| formula | space group | case | method | remark | result | observed |
|---|---|---|---|---|---|---|
| zinc-blende copper(I) chloride | F-43m, No. 216 | - | GW (G0W0 from PBE) | - | calculated band gap 1.28 eV | band gap = 3.4 eV |
| YVOSe2 | C2/m | spins alternating (001) planes | r2SCAN | - | net spin moment 0.01 μB per atom | - |
| AsOF | P21 | started as P21 | DD-r2SCANH | - | calculated band gap 6.58 eV | - |
| wurtz-kesterite ZnAg₂SiS₄ | - | at a pressure of 1.5 GPa | GLLB-SC | - | hole effective mass mh* harmonically averaged over directions 0.911 m0 | - |
| BiCd₂PSe₆ | Cmc2₁, No. 36 | - | r2SCAN | doubtful | hole effective mass mh* harmonically averaged over directions 0.591 m0 | - |
| C₂₆H₁₆O₂ | P2₁/c, No. 14 | at a pressure of 0.5 GPa | r2SCAN+D4 | doubtful: the cell isn't fully relaxed | calculated band gap 1.93 eV | - |
| NaBiS₂ (sodium bismuth sulfide) | I4₁/amd, No. 141 | -0.5% [110] uniaxial strain | PBEsol | - | mean strain normal to the load axis 0.164 % | - |
| MgZr2Mo | P4/mmm | +0.75% uniaxial strain along [001] | r2SCAN+rVV10 | - | volume per atom 20.5 Å3/atom | - |